First-principles data

| Compound | Symmetry | System | Functional | Remark | Result | experiment |
|---|---|---|---|---|---|---|
| ordered Zr0.5Ti0.5O2 | #51 | (1 0 0) surface plane, t_film = 5.8 Å | r2SCAN+D3(BJ) | - | ionization potential 6.7 eV | - |
| Cd2HgSeTe2 | #156 | As_Se, 1/4 substitution | LAK | doubtful | total spin magnetic moment of the cell 0.412 μB; maximum local spin moment 0.069 μB | - |
| C2HfSi | #186 | (11-20) surface plane, t_film = 5.0 Å | PBEsol | - | EA 3.7 eV | - |
| Al3As5B2GaP | #8 | - | PET-OMat-S (machine-learned potential) | - | longitudinal wave velocity of the polycrystalline aggregate 6.029 km/s; aggregate shear-wave velocity V_S 3.500 km/s; θ_D from elastic constants 429.0 K | - |
| ordered Hf0.25Ti0.75N | #221 | neutral O_i, 32 atoms per supercell | LAK | - | mean density of states in a window of roughly ±0.4 eV centred on E_F 0.398 states/eV per atom | - |
| BiIn2Sb | - | Si_Bi (site 2 of 3) in a sheet, 1/6 substitution | PBEsol | - | unit-cell edge length a 4.738 Å; distance between the outermost atomic planes 13.42 Å; mean dopant–neighbour distance over the 4 closest atoms 2.829 Å; areal strain based on area per atom -1.344 % | - |
| In2SeS | R3m | sheet, 2 layers | PBE+D3 | doubtful | EA 4.9 eV | - |
| Co3Fe2Ga | #123 | (1 1 0) surface plane, t_film = 6.0 Å | PBEsol | - | magnetic moment per atom 1.6 μB/atom | - |
| InGaSe2 | P-3m1 | neutral Ga vacancy, 32-atom cell, from the pure elements | SevenNet-l3i5+D3(BJ) (machine-learned potential) | - | defect formation energy 1.5 eV | - |
| AlAsGaN | #156 | P_As, 1/9 substitution | PBEsol | - | unit-cell edge length a 3.560 Å; c-axis lattice parameter 5.964 Å; mean dopant–neighbour distance over the 4 closest atoms 2.303 Å; per-atom volume change ΔV/V_0 -0.743 % | - |
| Fe6Mn | #12 | - | SevenNet-l3i5 (machine-learned potential) | - | bulk elastic modulus 303 GPa | - |
| TaW | - | (100)-cut slab, around 10 Å in thickness | LDA | - | mean density of states in a window of roughly ±0.2 eV centred on E_F 1.237 states/eV per atom | - |
| MgZnO2 | P3m1 | neutral Mg-on-Zn antisite, 36-atom cell | PBEsol | - | mean outward displacement of first-shell atoms from the defect site -0.008 Å; largest host-atom relaxation distance 0.032 Å | - |
| Br3Cl3Cs2Sn | #42 | - | PBEsol | - | aggregate shear-wave velocity V_S 1.233 km/s; θ_D from elastic constants 127.1 K | - |
| ordered Ga0.25Al0.75N | #215 | neutral Ga_Al, 32 atoms per supercell | PBE0@PBE | - | calculated maximum gap around the Fermi energy 5.249 eV; calculated HOMO-LUMO gap 5.249 eV | Ga0.25Al0.75N (alloy, wurtzite, P63mc): band gap = 5.25 eV (film, 300 K, deep-UV photoluminescence) |
| hcp cadmium metal | - | Pb_Cd, +2% (0001) epitaxial strain, dopant fraction 1/36 | PBEsol | doubtful: it includes the strain energy of another functional's geometry | energy of substitution 1.0 eV | - |